First-principles data

PW91 gives ScBa2TaO6 [P4/mmm] (P4/mmm order with 67% unlike pairs) a calculated Eg of 2.90 eV. In the lab, ScBa2TaO6 (Fm-3m) shows a band gap of 4.66 eV (powder, diffuse reflectance).

HSEsol gives SnSi₇C₈ [P3m1] (biaxial ε∥ = -2.4%, (0001) plane) a calculated Eg of 1.27 eV.

HSE03 predicts that Mg2CdZn3O6 [P3m1] (-2.4% biaxial strain in the (11-20) plane) has a calculated Eg of 2.89 eV.

r2SCAN gives CuCo2S4 [Fd-3m] a calculated Eg of 0.00 eV. Experimentally, it has a band gap of 0 eV (a metal, no gap).

PBE+rVV10L gives HfZrCrN3 [Imm2] (remark: doubtful) a calculated Eg of 0.00 eV.

GW (G0W0@PBE) gives HGaO₂ [Pmn2₁] (constrained to the HInO₂ lattice) a calculated Eg of 2.82 eV. In the lab, HGaO2 (Pnma) shows a band gap of 4.9 eV (nanostructure, UV-vis absorption).

HSE06@PBE gives CdZnSe₂ [Pmn2₁] a calculated Eg of 1.54 eV. As measured, CdZnSe2 (alloy, F-43m) has a band gap of 2.1 eV (experimental value quoted from Adachi's 2009 compilation).

HSE06@PBE predicts that orthorhombic Ca₂Si (applied [100]–[010] shear of +5.4%) has a calculated Eg of 0.67 eV. As measured, unstrained Ca2Si (Pnma) has a band gap of 0.9 eV (298 K, from conductivity slope or optical absorption edge, not stated which).

HSE06 gives rock salt GeTe a calculated Eg of 0.49 eV. Measurements on GeTe (distorted rock salt, R3m) find a band gap of 0.6 eV.

RPBE gives IrCo2Cu2Al10 [P4mm] a calculated Eg of 0.00 eV.

LDA predicts that AlN [P6₃/mmc] (2 GPa) has a calculated Eg of 1.82 eV. Experiment gives AlN (P63mc) at ambient pressure a band gap of 6.02 eV.

LDA gives h-BN (biaxial ε∥ = -1%, (0001) plane) a calculated Eg of 3.53 eV. In experiments on unstrained BN (hexagonal, P63/mmc), the band gap is 5.96 eV (indirect).

HSE06 predicts that a sheet of Sn2SSe has a calculated Eg of 1.31 eV.

AM05 predicts that La₂RuAlO₆ [P4/mmm] (8 GPa) has a calculated Eg of 0.00 eV.

r²SCANh gives Sc₂TaNbO₈ [P2] ([001] axis strained by -2.25%, remaining dimensions unchanged) a calculated Eg of 5.12 eV.

r2SCAN predicts that L11 PtCo (remark: not the ground state) has a calculated Eg of 0.00 eV. When PtCo (P4/mmm) is measured, the band gap is 0 eV (metallic, no gap).

vdW-DF-cx gives LaCrGe₃ [P6₃/mmc] a calculated Eg of 0.00 eV. Experimentally, LaCrGe3 (P63/mmc) has a band gap of 0 eV (hexagonal, metallic, no gap).

LDA predicts that NbTaSi₂ [Pmmm] (constrained to the VTaSi₂ lattice) has a calculated Eg of 0.00 eV.

LAK gives Ni2SeO [P4/mmm] (at 7.5 GPa) a calculated Eg of 0.00 eV.

HSE03 gives Cd2SSe [P3m1] (on the lattice of Hg2SSe) a calculated Eg of 1.35 eV.

optB86b-vdW gives HfTi₃N₄ [R-3m] (under uniaxial strain of +1% in the [0001] direction) a calculated Eg of 0.00 eV.

PBE0 predicts that Al₄PAs₂Sb [Pm] has a calculated Eg of 2.04 eV.

GW (G0W0@PBE) predicts that SiGe [P3m1] (1 GPa) has a calculated Eg of 0.85 eV. Measurements on Si0.5Ge0.5 (alloy, amorphous) find an optical gap of 1.45 eV (film, hydrogenated a-Si,Ge:H, about 50 at.% Ge, glow discharge, Tauc plot).

r²SCAN+rVV10 predicts that Sr₂ZrSnO₆ [I4/m] (2.5 GPa) has a calculated Eg of 4.94 eV.

r2SCAN gives HfNbCN [R3m] (under uniaxial strain of -3% in the [1-100] direction) a calculated Eg of 0.00 eV.

r2SCAN predicts that Ru₆Ir [P-3m1] (biaxial ε∥ = +1.6%, (10-10) plane) has a calculated Eg of 0.00 eV.

mBJ gives cubic BaZrO₃ [Pm-3m] (under uniaxial strain of +1.5% in the [001] direction) a calculated Eg of 4.07 eV. When unstrained BaZrO3 (perovskite, Pm-3m) is measured, the band gap is 5.0 eV (powder, optical spectroscopy).

PBE+D3(BJ) gives Na₃SbS₄ [I-43m] a calculated Eg of 1.60 eV.

LAK gives GaAlNP [Pmm2] a calculated Eg of 0.30 eV.

HSE06+D3(BJ) predicts that ZrTiO₄ [Pmn2₁] (applied [100]–[010] shear of +2.25%) has a calculated Eg of 4.99 eV. Measurements on unstrained ZrTiO4 (alloy, Pbcn) find a band gap of 3.65 eV (diffuse reflectance at room temperature).

mBJ predicts that stannite Cu₂ZnGeSe₄ (6 GPa) has a calculated Eg of 0.53 eV. As measured, Cu2ZnGeSe4 (I-4) at ambient pressure has a band gap of 1.38 eV (powder, diffuse reflectance).

GW (G0W0@PBE) predicts that ilmenite-type ZnGeO₃ [R-3] has a calculated Eg of 4.31 eV.